- CsAg2PO4 (I-42m): HSE06 calculated direct band gap 3.84 eV, ρ_calc 5.70 g cm⁻³
- half-Heusler lithium zinc antimonide: HSE06 calculated direct band gap 1.60 eV
- Cs5F11I2Zr2 (I4/mmm): HSE06 calculated direct band gap 4.63 eV
- Cd4MgSe4Te (I-4m2): HSE06 calculated direct band gap 1.55 eV
- As4Si3Te3 (R3m): HSE06 calculated direct band gap 1.36 eV
- HfN4SnSr2 (P2/m): HSE06 calculated direct band gap 2.06 eV, ρ_calc 7.66 g cm⁻³, energy relative to competing phases 123 meV/atom
- CdLu2S4 thiospinel: HSE06 calculated direct band gap 2.13 eV [observed: band gap 2.5 eV (powder, 300 K, optical)]
- GeLiPS (Pca21): HSE06 calculated direct band gap 3.22 eV
- ClNa3P2S6 (P1): HSE06 calculated direct band gap 3.56 eV
- BrCs5I4 (P4/m): HSE06 calculated direct band gap 5.03 eV
- lutetium carbodiimide (R32): HSE06 calculated direct band gap 5.00 eV
- hexagonal potassium antimonide: HSE06 calculated direct band gap 0.98 eV [observed: band gap 1.1 eV (α)]
- barium sulfide (P63/mmc): r2SCAN calculated direct band gap 2.80 eV [observed: BaS (NaCl type, Fm-3m): smallest direct gap 3.94 eV (single crystal, 2 K, direct gap at X point)]
- BBe3N3 (P63): HSE06 calculated direct band gap 5.28 eV
- BiRhTh (F-43m): HSE06 calculated direct band gap 1.08 eV
- Br4MgPb (I41/a): HSE06 calculated direct band gap 4.62 eV